We ran HSE06 on BaNb2O6 (C2/m) (-2.4% uniaxial strain along [001], other dimensions held) and found that its calculated band gap is 5.0 eV. Experimentally, unstrained BaNb2O6 (C2221) has a band gap of 3.77 eV (powder, diffuse reflectance). When PdSiS4 (No. 12) is calculated with TASK, the calculated smallest direct gap is 1.157 eV. When SnSeTe (P-3m1) (+3% biaxial strain in the (0001) plane, other dimensions held) is calculated with v2-sregTM (remark: doubtful), the density of states within about 0.2 eV of the Fermi level is 0.658 states/eV per atom. We ran WC on Ni2SnSb (P-6m2) and found that its volume is 17 Å³/atom. When orthorhombic NiGe (+3% uniaxial strain along [010]) is calculated with SOGGA11, the density of states within about 0.2 eV of the Fermi level is 0.384 states/eV per atom and the uniaxial stress, positive in tension is 2.174 GPa. We ran PBEsol on smithsonite (ZnCO3) (No. 167) (-3% biaxial strain in the (11-20) plane, other dimensions held) and found that its calculated smallest direct gap is 4.613 eV. When MnNi3S4 (No. 215) (-0.75% biaxial strain in the (110) plane) is calculated with PBEsol, the lowest optical phonon at the zone centre (negative if imaginary) is 120.0 cm⁻¹. We ran r2SCAN+rVV10 on NaSnCl3 (No. 36) (on the lattice of NaSnBr3) and found that its calculated band gap is 2.9 eV. When SrVNiAs2 (No. 119) is calculated with N12, the magnetic moment is 0.2 μB/atom. When Bi2O2Se (No. 139) (at 10 GPa) is calculated with r2SCAN, the shear modulus (Hill average) is 52.78 GPa, the Young's modulus (Hill average) is 139.8 GPa, the elastic constant C11 is 220.5 GPa, the elastic constant C12 is 122.0 GPa and the elastic constant C13 is 83.31 GPa. In experiments on Bi2O2Se (I4/mmm) at ambient pressure, the Young's modulus is 59.9 GPa. We ran SevenNet-l3i5 (machine-learned potential) on Ta2MnVPt4 (Cmmm) (remark: without LO-TO splitting) and found that its highest zone-center phonon is 208 cm-1. We ran HSE06 on Zr2PdZn3In2 (No. 115) (on the lattice of Zr2PdCu3In2) and found that its density of states within about 0.2 eV of the Fermi level is 0.298 states/eV per atom.